PbGeO3 (lead metagermanate) (space group Pm-3m), -1% uniaxial strain along [001]
functional: PBEsol
calculated density: 9.640 g cm⁻³
mean nearest-neighbour distance: 2.073 Å
d_min(Ge–first shell): 1.901 Å
maximum first-shell Ge–neighbour separation r_max: 1.927 Å
mean strain normal to the load axis: 0.332 %
experimental value: unstrained PbGeO3 (phase not stated): density = 6.54 g/cm³ (single crystal)

C1b NiMnSb, -1.2% uniaxial strain along [001]
functional: TPSS
mean density of states in a window of roughly ±0.2 eV centred on EF: 0.236 states/eV per atom
avg. Fermi velocity vF: 8.369 10⁵ m/s
spin polarization near the Fermi level: 94.65 %
largest local spin magnetic moment μ_spin: 3.685 Bohr magnetons
experimental value: unstrained NiMnSb (F-43m): ordered moment = 3.85 μB (for Mn, XMCD sum rules)

CoAl (cobalt aluminide) (space group Cm), +2% biaxial strain in the (010) plane
functional: SevenNet-0 (machine-learned potential)
elastic strain energy: 4.885 meV atom⁻¹
average of the two in-plane principal stresses (tension taken as positive): 3.298 GPa

ScGa2AlO6 (space group R3)
functional: SevenNet-l3i5 (machine-learned potential)
E_form: -2.52 eV atom⁻¹